Simulation summary

r2SCAN meta-GGA predicts that D024 ZrPd3 [P63/mmc] has a volume per atom of 16.1 A^3/atom. When it is measured, the volume is 15.74 Å³/atom (diffraction).
rVV10 predicts that B2 nickel monoaluminide has a volume per atom of 12.2 A^3/atom. Measurements on it find a volume of 11.96 Å³/atom (diffraction).
vdW-DF3-opt2 predicts that corundum-type titanium(III) oxide has a volume per atom of 10.3 A^3/atom. Experiment gives it a volume of 10.53 Å³/atom (diffraction).
PBE0 gives mullite-type Ga4Bi2O9 a volume per atom of 13.1 A^3/atom. Experimentally, it has a volume of 12.95 Å³/atom (300 K, diffraction).
PBE+D3 gives monoclinic tungsten tetrachloride [C2/m, No. 12] a volume per atom of 23.4 A^3/atom.
revTPSS predicts that orthorhombic tetraindium tritelluride [Pnnm, No. 58] has a volume per atom of 31.4 A^3/atom. Experimentally, In4Te3 (Pnnm) has a volume of 31.62 Å³/atom (diffraction).
PBE0 predicts that triclinic iron pyroborate [P-1, No. 2] has a volume per atom of 10.1 A^3/atom.
MACE-MPA-0 (a learned potential that was trained on PBE), at its own relaxed structure and not DFT's predicts that tetragonal Ga3Rh [P42/mnm, No. 136] has a volume per atom of 17.9 A^3/atom. Experiment gives Ga3Rh (Cmc21) a volume of 15.56 Å³/atom (diffraction).
r2SCAN+D3 predicts that barite-type lead sulfate has a volume per atom of 13.1 A^3/atom.
LAK predicts that body-centered cubic tantalum has a volume per atom of 18.9 A^3/atom. As measured, it has a volume of 18.06 Å³/atom (diffraction).
rev-vdW-DF2 predicts that hexagonal AlNiY [P-62m, No. 189] has a volume per atom of 18.0 A^3/atom.
DFT (PBEsol) gives monoclinic CdBi2S4 [C2/m, No. 12] a volume per atom of 23.9 A^3/atom.
HSE06 hybrid DFT gives Ni3TeO6 [R3] a volume per atom of 10.4 A^3/atom. Experiment gives it a volume of 10.37 Å³/atom (292 K, diffraction).
optB88-vdW gives monoclinic potassium chlorate a volume per atom of 16.9 A^3/atom. Experiment gives KClO3 (P21/m) a volume of 17.05 Å³/atom (diffraction).
revPBE+D3 gives Heusler GaVCo2 a volume per atom of 11.4 A^3/atom. Experimentally, GaVCo2 (Fm-3m) has a volume of 12.08 Å³/atom (diffraction).
r2SCAN meta-GGA predicts that wurtz-stannite CdCu2SiS4 has a volume per atom of 19.1 A^3/atom. When it is measured, the volume is 19.24 Å³/atom (diffraction).
revPBE+D3 predicts that L12 Cu3Pd [Pm-3m, No. 221] has a volume per atom of 11.9 A^3/atom. When it is measured, the volume is 12.56 Å³/atom (diffraction).
r2SCAN meta-GGA predicts that monoclinic Ni3Ta has a volume per atom of 12.1 A^3/atom. Experimentally, Ni3Ta (Pmmn) has a volume of 12.34 Å³/atom (diffraction).
MS2 gives orthorhombic chromium hexacarbonyl [Pnma, No. 62] a volume per atom of 16.8 A^3/atom. Measurements on it find a volume of 14.88 Å³/atom (11 K, diffraction).
r2SCAN0 predicts that Ti3SiC2 [P63/mmc] has a volume per atom of 11.8 A^3/atom. Measurements on it find a volume of 11.89 Å³/atom (diffraction).
vdW-DF3-opt2 gives D019 YAl3 [P63/mmc] a volume per atom of 19.5 A^3/atom.
r2SCANh predicts that hexagonal Ni13Nd3B2 [P6/mmm, No. 191] has a volume per atom of 13.1 A^3/atom. In experiments on it, the volume is 13.14 Å³/atom (diffraction).
PBE+D3 predicts that orthorhombic lithium borohydride has a volume per atom of 8.0 A^3/atom.
r2SCAN meta-GGA gives full-Heusler GaFeCo2 a volume per atom of 11.4 A^3/atom. As measured, GaFeCo2 (Fm-3m) has a volume of 11.80 Å³/atom (diffraction).